Calculated properties

We ran DFT-r2SCAN on LaTiTaN₄ (P2₁/c, No. 14) and found that its volume is 12 Å³ per atom. We ran DFT-r2SCAN on CrFe₃Al₈ (P4₂/mnm, No. 136) and found that its volume is 13 Å³ per atom. We ran r2SCAN+U on Ni₂InGaO₅ (P-1, No. 2) and found that its volume is 11 Å³ per atom. We ran DFT-r2SCAN on Y₄O₅ (Pbca, No. 61) and found that its volume is 17 Å³ per atom. When SrMg₄O₅ (P2₁/m, No. 11) is calculated with DFT-r2SCAN, the volume is 11 Å³ per atom. When CdBeSe2 (I-42d) is calculated with r2SCAN+rVV10, the volume is 22 Å³ per atom. We ran DFT-r2SCAN on Ca4SiO2 (I4/mmm) and found that its volume is 20 Å³ per atom. When LiYTeS (P3m1, No. 156) is calculated with r2SCAN+rVV10, the volume is 26 Å³ per atom. We ran DFT-PBEsol on Li₂CoN (Immm, No. 71) and found that its volume is 11 Å³ per atom. We ran r2SCAN+U on Sr2MnWO6 (P21/c) and found that its volume is 13 Å³ per atom. As measured, Sr2MnWO6 (P21/c) has a volume of 12.92 Å³/atom (diffraction). When Mn2Si3O8 (P2221) is calculated with DFT-r2SCAN, the volume is 14 Å³ per atom. When SrScZrN₃ (P2₁/m, No. 11) is calculated with DFT-r2SCAN, the volume is 13 Å³ per atom. We ran r2SCAN+rVV10 on Co₃Sn₃As₄ (P2₁/c, No. 14) and found that its volume is 18 Å³ per atom. We ran DFT-r2SCAN on La₄Ni₅Ru (C2/m, No. 12) and found that its volume is 19 Å³ per atom. We ran r2SCAN+rVV10 on Cu₂Sn₃SiN₄ (P-42₁m, No. 113) and found that its volume is 18 Å³ per atom. When ScInSb₂ (Pm, No. 6) (spin-restricted) is calculated with r2SCAN+rVV10, the volume is 30 Å³ per atom. When CaIrSb (Pnma, No. 62) is calculated with DFT-r2SCAN, the volume is 21 Å³ per atom. We ran DFT-r2SCAN on Hf₂Cu₇ (P3m1, No. 156) (spin-restricted) and found that its volume is 14 Å³ per atom. When AuGe₂SiAs₃ (R3m, No. 160) is calculated with r2SCAN+rVV10, the volume is 22 Å³ per atom. When AuInMoS₄ (P-3, No. 147) is calculated with r2SCAN+rVV10, the volume is 25 Å³ per atom. When AsS₂ (P2₁, No. 4) is calculated with r2SCAN+rVV10, the volume is 23 Å³ per atom. When SrCuRuO5 (C2/c) is calculated with DFT-r2SCAN, the volume is 13 Å³ per atom. We ran DFT-r2SCAN on Sc2B4O9 (Pc) (no spin) and found that its volume is 9 Å³ per atom. When Na₂Cu₃O₄ (Pnma, No. 62) is calculated with r2SCANh, the volume is 12 Å³ per atom. When BaMnSbSe₄ (Pnnm, No. 58) is calculated with DFT-r2SCAN, the volume is 33 Å³ per atom. When CuGa₂Si₂ (P2/c, No. 13) is calculated with DFT-r2SCAN, the volume is 18 Å³ per atom. We ran DFT-r2SCAN on ZrMo₂N₄ (Immm, No. 71) and found that its volume is 11 Å³ per atom. We ran DFT-r2SCAN on Mn₅Fe₂S₈ (I4/mmm, No. 139) and found that its volume is 17 Å³ per atom. We ran DFT-r2SCAN on CuSiO (P1, No. 1) and found that its volume is 14 Å³ per atom. We ran DFT-r2SCAN on Ba₂AgAu₆ (Cmcm, No. 63) and found that its volume is 23 Å³ per atom. When Ba2Fe3CdAs4 (P4/nmm) is calculated with DFT-PBEsol, the volume is 20 Å³ per atom. We ran DFT-r2SCAN on WMo₃N₆ (P2₁/m, No. 11) and found that its volume is 9 Å³ per atom.